Pd3Pt2AuIn6 (Immm) by PBEsol → average volume per atom 18 Å³ per atom
beta-Sn (I41/amd), +3% uniaxial strain along [110] by PBEsol → average volume per atom 27 Å³ per atom [measured: unstrained Sn (I41/amd): volume = 27.05 Å³/atom (diffraction)]
intermetallic PdZn₃ (I4/mmm) by PET-OMAD-S (machine-learned potential) → average volume per atom 14 Å³ per atom
ZnAg₂SiS₄ (Pmn2₁) by PBEsol → average volume per atom 20 Å³ per atom